formula & symmetry & case & expt. & functional & remark & WF [eV] \\
\hline
Zn$_{6}$Pt$_{3}$Sr$_{2}$ & - & (10$\bar{1}$0) surface slab, approximately 13 Å thick, indexed in the ordered unit cell, with Ag on the outermost Pt sites & - & DFT-HSE06 & - & 3.33 \\
NiCoAs & F$\bar{4}$3m, cubic & (110) facet, slab thickness = 9.5 Å & - & HSE03 & - & 4.83 \\
Ga$_{5}$AgCa$_{6}$ & Cmmm, orthorhombic & (010) facet, slab thickness = 15.3 Å & - & HSEsol & - & 3.23 \\
AlCuV & - & (001) surface slab, ca. 8 Å thick, outermost copper exchanged for gold & - & WC & - & 4.96 \\
GaO & Imm2, orthorhombic & (110) facet, slab thickness = 8.6 Å & - & HSEsol & doubtful & 5.19 \\
CrRb$_{2}$Cl$_{4}$ & I4/mmm, tetragonal & (001) facet, slab thickness = 7.9 Å & - & vdW-DF-cx & - & 2.64 \\
RhRu$_{5}$ & Cm, monoclinic & (010) facet, slab thickness = 8.1 Å & - & DFT-HSE06 & - & 4.35 \\
Ga$_{3}$Ag$_{3}$Ca & P2$_{1}$/m, monoclinic & (001) facet, slab thickness = 8.9 Å & - & vdW-DF-C09 & - & 3.92 \\
CoSe$_{2}$ & C2/m, monoclinic & (001) facet, slab thickness = 8.0 Å & - & DFT-r2SCAN & - & 4.99 \\
LaPd2Sn2 & C2/m & (010) surface, 6.8 Å film & - & DFT-HSE06 & - & 4.00 \\
Al$_{5}$ZnCo$_{4}$ & P4/mmm, tetragonal & (110) facet, slab thickness = 8.0 Å & - & DFT-PBEsol & - & 4.80 \\
AuCaSb & - & (10$\bar{1}$0) surface slab, ca. 8 Å thick, outermost gold exchanged for mercury & - & DFT-PBEsol & - & 4.55 \\
Ru$_{2}$TiSi & - & (110) surface slab, ca. 15 Å thick, outermost silicon exchanged for tin & - & DFT-HSE06 & - & 4.27 \\
In$_{3}$Ag$_{8}$ & C2/m, monoclinic & (100) facet, slab thickness = 13.5 Å & - & r2SCAN+D3(BJ)-ATM+SOC & - & 4.12 \\
PdMnYSi$_{2}$ & - & (100) surface slab, ca. 8 Å thick, outermost manganese exchanged for copper & - & DFT (LDA) & - & 4.16 \\
CaCrO3 & Pnma & (001) surface, 10.5 Å film & - & vdW-DF-C09 & not the ground state & 4.58 \\
Ca2LaZn3 & P4/mmm & (101) surface, 10.3 Å film & - & r2SCAN+SOC & - & 3.03 \\
La$_{2}$Sb & P4/nmm, tetragonal & (100) facet, slab thickness = 9.2 Å & - & DFT-r2SCAN & - & 2.86 \\
Mn$_{3}$B$_{2}$ & P4/mbm, tetragonal & (101) facet, slab thickness = 7.7 Å & - & EV93 & doubtful & 3.73 \\
Cu$_{4}$AgPt$_{2}$ & R3m, rhombohedral & (11$\bar{2}$0) facet, slab thickness = 4.0 Å & - & DFT-r2SCAN & - & 4.71 \\
La2Cu2O5 & Pbam & (010) surface, 15.6 Å film & - & DFT-HSE06 & - & 3.99 \\
Y$_{2}$C & Fd$\bar{3}$m, cubic & (001) facet, slab thickness = 12.8 Å & Y2C (R-3m): work function = 2.9 eV (polycrystal, photoelectron spectroscopy) & r2SCAN+SOC & - & 2.83 \\
In$_{3}$Se$_{2}$S$_{2}$ & C2/m, monoclinic & (010) facet, slab thickness = 9.6 Å & - & r2SCAN+D3(BJ)-ATM & - & 4.67 \\
GaCuZr$_{4}$ & P4/mcc, tetragonal & (101) facet, slab thickness = 6.1 Å & - & DFT-HSE06 & - & 3.54 \\